With r2SCAN, we obtain for TbAuIn (P6₃mc, No. 186) a V/N of 23.2 Å^3/atom. Experimentally, TbAuIn (P-62m) has a volume of 22.49 Å³/atom (diffraction).
With HSE06, we obtain for AgUF₆ (P4₂/mcm, No. 132) a total magnetic moment per atom of 0.00 μB/atom.
With r2SCAN, we obtain for Ba₂Mg₁₄Pt₃ (R3̄m, No. 166) a V/N of 22.6 Å^3/atom.
With r2SCAN, we obtain for CoFe₂VO₆ (R3, No. 146) a total magnetic moment per atom of 0.20 μB/atom.
Calculations on RbBeCl₃ (C2/m, No. 12) with r2SCAN+rVV10 yield a ρ of 2.67 g/cm3, an energy above the lowest-energy combination of other phases of -5 meV atom⁻¹ and a cohesive energy of the solid of 3.75 eV per atom.
Calculations on SrPbHf2O6 (Pmn21) with PBE yield a V/N of 14.1 Å^3/atom.
With r2SCAN+rVV10, we obtain for Rb2MgSiS4 (I-42d) a formation energy from the elements of -1.33 eV per atom.
Calculations on Fe2TaIn (Fm-3m) (no spin) with r2SCAN yield a formation energy from the elements of 0.16 eV per atom.
With HSE06, we obtain for LiTlBeF₄ (P6₃, No. 173) a total magnetic moment per atom of 0.00 μB/atom.
With r2SCAN+U, we obtain for CsCuNiF6 (Imma) a maximum magnetic moment on an individual atom of 1.63 μB, a net magnetization of 0.00 T, an absolute DOS spin polarization at E_F of 100 % and a min(E_non-FM) − E_FM of -81 meV per magnetic atom.
Calculations on HfTiMo (Cmcm, No. 63) with PBE yield a total magnetic moment per atom of 0.00 μB/atom.
Calculations on Eu₃Br₅Cl (Imm2, No. 44) with r2SCAN+rVV10 yield a ρ of 5.22 g/cm3, an energy above the lowest-energy combination of other phases of 49 meV atom⁻¹ and a cohesive energy of the solid of 4.15 eV per atom.
Calculations on NbBO₄ (I4₁/amd, No. 141) with r2SCAN+U yield a total magnetic moment per atom of 0.00 μB/atom.
Calculations on Cs₁₅Fe₂O₃ (P321, No. 150) with r2SCAN yield a formation energy from the elements of -0.50 eV per atom.
Calculations on CuAu₃S₂ (R3̄m, No. 166) with r2SCAN+rVV10 yield a total magnetic moment per atom of 0.00 μB/atom.
Calculations on BaRh₄P₄ (Cmmm, No. 65) with r2SCAN+rVV10 yield a total magnetic moment per atom of 0.00 μB/atom.